We ran DFT-r2SCAN on cubic Cs2MgGe4 (F-43m) and found that its average volume per atom is 32 Å³/atom. We ran r2SCAN+rVV10 on monoclinic Zn2Sc2S5 (P21/c) and found that its computed energy gap is 1.1 eV. We ran DFT-r2SCAN on hexagonal FeRu(10-11) surface (P63/mmc) and found that its workfunction is 4.5 eV. We ran r2SCAN+U on LaV3O6 (P212121) and found that its ρ_calc is 5.56 g/cm3 and its decomposition energy (negative if stable) is 30 meV atom⁻¹. We ran DFT-r2SCAN on Cs2RbScF6 (Fm-3m) and found that its magnetic moment is 0.0 μB/atom. We ran DFT-r2SCAN on FeB-type titanium monosilicide and found that its ρ_calc is 4.28 g/cm3, its E_coh is 5.47 eV per atom and its total density of states (TDOS) at EF is 0.244 per eV per atom. Experimentally, TiSi (Pnma) has a density of 4.34 g/cm³ (orthorhombic, printed as specific gravity). When Bi2Sb2TeSe5 (P21/m) is calculated with r2SCAN+rVV10, the computed difference between the minimum direct gap and the fundamental band gap of the freestanding monolayer is 0.01 eV, the monolayer ionization potential is 5.72 eV, the work function difference ΔΦ between the two faces of a free-standing layer is 0.00 eV, the computed Eg(monolayer) − Eg(bulk) is 0.59 eV and the 2D magnetization M2D of a freestanding layer is 0 μB per nm². When tetragonal Ba3Mn2As2Te2(105) surface (I4/mmm) is calculated with DFT-r2SCAN, the E_surf is 0.6 J/m². We ran DFT-r2SCAN on a (100) slab of orthorhombic barium carbonate (BaCO3) (Pmmn) and found that its E_surf is 0.3 J/m². We ran r2SCAN+rVV10 on monoclinic AgInZrTe4 (Cm) and found that its E_form is -0.6 eV per atom. We ran r2SCAN+U on Cu3WO5 (Pm) and found that its average volume per atom is 13 Å³/atom. When monoclinic Ca2MgO3 (P2/m) is calculated with DFT-r2SCAN, the computed energy gap is 3.9 eV. We ran PBEsol+DMFT at 600 K on bunsenite (nickelous oxide) (double counting: following, bands: pbesol, kelvin: 600) and found that its proportion of the DMFT states at the poorer bandgap edge belonging to one kind of magnetic ion is 76 %. When GeV4S8 (F-43m) is calculated with r2SCAN+rVV10, the computed direct band gap is 0.20 eV. In experiments on it, the band gap is 0.35 eV (cubic lacunar spinel, single crystal, 300 K, infrared reflectivity). When monoclinic MnTcF6 (P2/c) is calculated with DFT-r2SCAN, the magnetic moment is 0.0 μB/atom. We ran r2SCAN+U on MnOs2O6 (Pbcn) and found that its average volume per atom is 11 Å³/atom.